Simulation summary

crystal	space group	case	method	remark	result	measured
PtNi3Ge2Si2	Pm	-	DFT-r2SCAN	-	formation energy per atom -0.4 eV atom⁻¹	-
AsTe	Fm-3m	-	DFT-PBE	doubtful	density of states N(E) averaged over approximately EF ± 0.2 eV 0.568 states/eV per atom; mean Fermi speed 14.33 10⁵ m/s	-
pyrochlore Pb2Nb2O7	-	-1.6% biaxial strain in the (001) plane	DFT-PBE	-	effective mass of electrons 0.91 m_0	-
MnAl3O6	R3	-	DFT-PBE	-	Fermi-level density of states 0.528 states/eV per atom; spin polarization near EF 100 %; largest local magnetic moment (spin contribution) 3.570 μB	-
CaZn3O4	I-42m	+0.5% uniaxial strain along [100]	DFT (LDA)	-	effective mass of electrons 0.27 m_0	-
Hg3S2Se	Cc	-	Stillinger-Weber (force field)	-	bulk modulus K 62 GPa	-
wurtzite Si0.5Ge0.5	-	-2.4% biaxial strain in the (0001) plane, other dimensions held	DFT-PBEsol	without LO-TO splitting	ω_max(Γ) 426 1/cm	Si0.5Ge0.5 (diamond-type random alloy, Fd-3m): highest zone-centre phonon 490 cm⁻¹ (film, 300 K, Raman scattering)
B2 MgLi	Pm-3m	-	PET-OMAD-S (machine-learned potential)	-	G_VRH 15.37 GPa; isotropic Young's modulus in the Voigt–Reuss–Hill (VRH) scheme 38.33 GPa; stiffness matrix element C11 33.47 GPa; stiffness matrix element C12 21.09 GPa; stiffness matrix element C44 27.79 GPa; Voigt-Reuss-Hill Poisson ratio ν_VRH 0.247	-
NaLiTa2O6	R3	-	DFT (LDA)	-	directional harmonic mean hole mass ⟨1/mh*⟩⁻¹ 2.622 m_0	-
Al3B3N4As2	P3m1	-	PBE+D3(BJ)	doubtful: the cell may not be fully relaxed	cell volume per atom 16 Å³ per atom	-
Ba2H3NO6	P-62m	on the lattice of Sr2H3NO6	DFT-PBEsol	-	calculated bandgap energy 1.8 eV	-
CsInMoS4	F-43m	-	vdW-DF-cx	-	calculated bandgap energy 1.0 eV	-
LuAl2GaO6	R3	-	MACE-MPA-0 (machine-learned potential)	-	formation energy per atom -3.0 eV atom⁻¹	-
LiCu3O2	R-3m	-	DFT-PBEsol	-	bulk modulus K 96 GPa	-
TiSn3O8	Immm	-	DFT-PBE	-	directional harmonic mean hole mass ⟨1/mh*⟩⁻¹ 1.635 m_0	-
Fe4Co5Pt	Cmmm	-	DFT-PBE	-	density of states N(E) averaged over approximately EF ± 0.2 eV 0.911 states/eV per atom; spin polarization near EF -62.91 %; largest local magnetic moment (spin contribution) 2.630 μB	-
BaMo6S8	R-3	+0.8% biaxial strain in the (0001) plane	PET-OMat-S (machine-learned potential)	-	strain energy 0.742 meV per atom; mean biaxial stress (tension positive) 0.716 GPa	-
ZrWN2	P-6	-	SCAN	-	calculated bandgap energy 0.0 eV	-
ZrNBr	-	sheet, -2% biaxial strain in its plane	RPBE	-	electron affinity χ 4.5 eV	-
GaAs	-	-3% biaxial strain in the (001) plane	DFT-PBE	-	lowest Γ-point phonon frequency excluding acoustic modes (imaginary reported as negative) 267.0 1/cm	-
Zr2Te3	R-3	-	DFT-PBEsol	-	density of states N(E) averaged over approximately EF ± 0.2 eV 0.472 states/eV per atom	-
CsBiNb2O7	P4/mmm	-	SCAN	doubtful: it includes the strain energy of another functional's geometry	formation energy per atom -2.5 eV atom⁻¹	-
rock-salt YTe	-	-	DFT-r2SCAN	-	stiffness matrix element C44 10.39 GPa	-
HfSi3C4	P3m1	at 5 GPa	GFN1-xTB (tight binding)	-	calculated direct band gap 1.077 eV	-
Ba6GaN5	P63/mcm	-	r2SCAN+D3(BJ)	-	lowest Γ-point phonon frequency excluding acoustic modes (imaginary reported as negative) 29.46 1/cm	-
Pb2SSe	P4/mmm	-	MACE-MPA-0 (machine-learned potential)	-	cell volume per atom 29 Å³ per atom	-
cubic CsPbBr3	Pm-3m	-	DFT-r2SCAN	-	calculated direct band gap 1.928 eV	-
ordered Hf0.5Zr0.5N	P-3m1	-	DFT-r2SCAN	-	unit-cell parameter a 3.160 Å; c 10.90 Å; theoretical density 10.49 g cm⁻³; ⟨dNN⟩ 2.269 Å; minimum first-shell distance around N 2.258 Å; longest N–X distance (X = first-shell neighbor) 2.297 Å	-
ordered Na0.5Li0.5S	P3m1	-	WC	-	directional harmonic mean hole mass ⟨1/mh*⟩⁻¹ 1.268 m_0	-
Zr3VO8	Pm-3m	-	DFT-r2SCAN	-	density of states N(E) averaged over approximately EF ± 0.4 eV 0.220 states/eV per atom; spin polarization near EF 97.11 %; largest local magnetic moment (spin contribution) 0.990 μB	-
ordered Sc0.8In0.2N	R-3m	-2% biaxial strain in the (0001) plane	DFT-PBE	-	cell volume per atom 11 Å³ per atom	-
TiNbN2	P4/mmm	+1.6% biaxial strain in the (110) plane	DFT-r2SCAN	-	unit-cell parameter a 3.085 Å; c 4.393 Å; theoretical density 6.707 g cm⁻³; ⟨dNN⟩ 2.157 Å; minimum first-shell distance around Ti 2.157 Å; longest Ti–X distance (X = first-shell neighbor) 2.205 Å	-